{"compound": "epsilon-Ag3Sn", "method": "DFT (r2SCAN)", "cell volume per atom [Å³/atom]": 18.8, "expt.": "volume = 18.49 Å³/atom (diffraction)"}
{"compound": "bixbyite O3Sc2", "system": "no spin", "method": "DFT (r2SCAN)", "cell volume per atom [Å³/atom]": 11.9, "expt.": "O3Sc2 (Ia-3): volume = 11.96 Å³/atom (diffraction)"}
{"compound": "potassium copper sulfide (KCu4S3)", "space_group": "P4/mmm, No. 123", "method": "DFT (r2SCAN)", "cell volume per atom [Å³/atom]": 17.3}
{"compound": "sodium gallium telluride (NaGaTe2)", "space_group": "I4/mcm, No. 140", "method": "r2SCAN+rVV10", "cell volume per atom [Å³/atom]": 28.4}
{"compound": "yttrium iron hydride (YFeH4)", "space_group": "Cmcm, No. 63", "method": "r2SCAN+rVV10", "cell volume per atom [Å³/atom]": 8.1}
{"compound": "CClF3", "space_group": "Cmc21, No. 36", "method": "rev-vdW-DF2", "cell volume per atom [Å³/atom]": 16.5}
{"compound": "titanium molybdenum boride (TiMoB2)", "space_group": "Pmc21, No. 26", "method": "DFT (r2SCAN)", "cell volume per atom [Å³/atom]": 10.3}
{"compound": "LiAgO", "space_group": "I4/mmm", "method": "DFT (r2SCAN)", "cell volume per atom [Å³/atom]": 13.2}
{"compound": "CMnO3", "space_group": "P2/c, No. 13", "method": "r2SCAN+U", "cell volume per atom [Å³/atom]": 10.7, "expt.": "CMnO3 (R-3c): volume = 10.29 Å³/atom (295 K, diffraction)"}
{"compound": "double perovskite Ba2MnO6W", "method": "hybrid DFT (HSE06)", "cell volume per atom [Å³/atom]": 13.8}
{"compound": "calcium lanthanum sulfide (Ca5La3S8)", "space_group": "R-3m, No. 166", "method": "DFT (r2SCAN)", "cell volume per atom [Å³/atom]": 24.0}
{"compound": "scandium oxide (Sc5O7)", "space_group": "P-1, No. 2", "method": "DFT (r2SCAN)", "cell volume per atom [Å³/atom]": 12.3}
{"compound": "calcium lanthanum antimonide (Ca3LaSb3)", "space_group": "P213, No. 198", "method": "r2SCAN+rVV10", "cell volume per atom [Å³/atom]": 30.9}
{"compound": "Zr-Co-Cu compound Zr3Co8Cu", "space_group": "R3m, No. 160", "method": "DFT (r2SCAN)", "cell volume per atom [Å³/atom]": 13.4}
{"compound": "palladium selenide (Pd2Se)", "space_group": "Pnma, No. 62", "method": "DFT (r2SCAN)", "cell volume per atom [Å³/atom]": 16.6}
{"compound": "CaCrLaO6V", "space_group": "Pc, No. 7", "method": "r2SCAN+U", "cell volume per atom [Å³/atom]": 11.3}
{"compound": "Al4As4SeZn", "space_group": "R3m, No. 160", "method": "DFT (r2SCAN)", "cell volume per atom [Å³/atom]": 22.9}
{"compound": "As2O8Rb2Th", "space_group": "P21/c, No. 14", "method": "r2SCAN+rVV10", "cell volume per atom [Å³/atom]": 15.7, "expt.": "volume = 15.96 Å³/atom (293 K, diffraction)"}
{"compound": "magnesium indium aluminum sulfide (MgInAlS4)", "space_group": "I-4, No. 82", "method": "r2SCAN+rVV10", "cell volume per atom [Å³/atom]": 23.6}
{"compound": "terbium nickel boride (Tb2NiB10)", "space_group": "Pbam, No. 55", "method": "DFT (r2SCAN)", "cell volume per atom [Å³/atom]": 9.8}
{"compound": "V-Rh compound V13Rh3", "space_group": "Pm-3m, No. 221", "method": "DFT (r2SCAN)", "cell volume per atom [Å³/atom]": 13.2}
{"compound": "monoclinic Ba2CoO7Si2", "method": "r2SCAN+U", "cell volume per atom [Å³/atom]": 15.0, "expt.": "volume = 14.91 Å³/atom (diffraction)"}
{"compound": "cesium magnesium iodide (CsMgI3)", "space_group": "P63/mmc, No. 194", "method": "r2SCAN+rVV10", "cell volume per atom [Å³/atom]": 40.1}
{"compound": "lithium copper sulfide (LiCuS2)", "space_group": "Cccm, No. 66", "method": "DFT (r2SCAN)", "cell volume per atom [Å³/atom]": 16.0}